monoclinic InPd<sub>2</sub>SnBi in C2/m was studied in SOGGA, where its volume equals 21.8 Å³/atom.
Within PET-OMAD-S (machine-learned potential), a neutral La self-interstitial in tetragonal La<sub>8</sub>SiSb<sub>5</sub> in I-4 (28-atom supercell, referenced to the pure elements) is found to have a formation energy of 1.05 eV.
cubic calcium metasilicate perovskite in Pm-3m was studied in GW (G₀W₀@r2SCAN), where its calculated widest gap near the Fermi level equals 6.671 eV and its calculated gap between filled and empty levels equals 6.671 eV.
Within DFT-PBEsol, the (11-20) surface plane of wurtzite manganese(II) telluride (4.4 Å thick film) (remark: not the ground state) is found to have a mean distance to the nearest neighbour of 2.663 Å, a distance between the film's outermost nuclei of 2.685 Å and a shortest distance between two atoms of 2.663 Å.
The (010) surface plane of orthorhombic TiNb<sub>3</sub>Ga<sub>2</sub> in Cmmm (13.0 Å thick film) was studied in DFT-PBEsol, where its work function equals 4.31 eV.
Within r2SCAN+D3(BJ), a sheet of Ta2CrS6 in C2/m (1 layer) is found to have a calculated band gap of 0.00 eV.
Within DFT-PBEsol, the (001) surface plane of monoclinic CoNi<sub>2</sub>Se<sub>4</sub> in C2/m (10.6 Å thick film) is found to have a surface energy of 1.08 J/m2.
Within DFT (LDA), the (101) surface plane of tetragonal BaMn<sub>2</sub>C<sub>2</sub> in I4/mmm (10.2 Å thick film) is found to have a density of states within about 0.2 eV of the Fermi level of 0.809 states/eV per atom, a spin polarisation near the Fermi level of -17.13 % and a largest spin moment on one atom of 1.449 μB.
Within OFR2, a neutral Nb-on-Al antisite in tetragonal YNb<sub>2</sub>Al<sub>4</sub> in I4/mmm (cell size N<sub>atoms</sub> = 28) (remark: doubtful: the average over energy may be far from the value at the Fermi level itself, and can even change the other way) is found to have a density of states within about 0.4 eV of the Fermi level of 0.618 states/eV per atom.
Within DFT-HSE06, the (100) surface of BaPt4Si4 in I4/m (12.7 Å film) is found to have a density of states within about 0.2 eV of the Fermi level of 0.255 states/eV per atom.
Within LAK, ScFeCo2C in P4/mmm is found to have a density of states within about 0.4 eV of the Fermi level of 0.588 states/eV per atom, a spin polarisation near the Fermi level of -37.03 % and a largest spin moment on one atom of 2.586 μB.
The (010) surface of MnCr2TaO8 in Cmmm (9.6 Å film) was studied in DFT-PBEsol (remark: not the ground state), where its calculated band gap equals 0.00 eV.
The (100) surface plane of tetragonal NpOs<sub>2</sub>Si<sub>2</sub> in I4/mmm (6.2 Å thick film) was studied in PBEsol+SOC, where its density of states within about 0.2 eV of the Fermi level equals 1.769 states/eV per atom, its largest spin moment on one atom equals 3.302 μB and its largest orbital moment on one atom, in size equals 3.308 μB.
The (001) surface plane of orthorhombic Ti<sub>5</sub>VRh<sub>6</sub> in Immm (12.1 Å thick film) was studied in DFT-PBEsol, where its surface energy equals 2.42 J/m2.
HfZr2Ga2 in P4/mbm was studied in DFT-HSE06, where its density of states within about 0.4 eV of the Fermi level equals 0.825 states/eV per atom.
The (101) surface of Sc5ZrAu4 in P4/mmm (9.8 Å film) was studied in mBEEF, where its density of states within about 0.2 eV of the Fermi level equals 1.046 states/eV per atom.
An atomically thin sheet of tetragonal SiSe<sub>2</sub> (silicon diselenide) in P-4m2 (2-layer-thick film) was studied in r2SCAN+D3(BJ), where its ionization potential equals 5.08 eV.
Within PET-OMat-S (machine-learned potential), orthorhombic CuMoO<sub>4</sub> (copper(II) molybdate) in Cmcm is found to have a volume of 13.5 Å³/atom. As measured, CuMoO4 (P-1) has a volume of 12.68 Å³/atom (diffraction).
Within DFT-HSE06, the (100) surface plane of perovskite cadmium metastannate (8.4 Å thick film) is found to have a surface energy of 1.19 J/m2.
tetragonal Ba<sub>2</sub>Pd<sub>4</sub>AuSn<sub>3</sub> in P-4m2 was studied in r2SCAN+SOC, where its density of states within about 0.4 eV of the Fermi level equals 0.512 states/eV per atom.
Within DFT-HSE06, a Ru substitutional on In in delafossite copper indium oxide (1 out of 7) is found to have a calculated widest gap near the Fermi level of 1.800 eV, a calculated gap between filled and empty levels of 1.800 eV, a net spin moment of the cell of 1 μB and a largest spin moment on one atom of 0.896 μB.
A neutral Se self-interstitial in rhombohedral SnSSe in R3m (cell size N<sub>atoms</sub> = 24) was studied in DFT-r2SCAN, where its largest shift of a host atom equals 0.146 Å.
Within DFT-HSE06, a Mo substitutional on Zr (next to 6 Au and 4 Pt) in tetragonal Zr<sub>2</sub>PtAu<sub>3</sub> in P4mm (1 out of 8) (remark: doubtful: it includes the strain energy of another functional's geometry) is found to have a substitution energy of 3.52 eV.
Within DFT-PBEsol, a neutral Sn vacancy in SnSi6 in C2/m (42-atom cell) is found to have a calculated gap between filled and empty levels of 0.000 eV.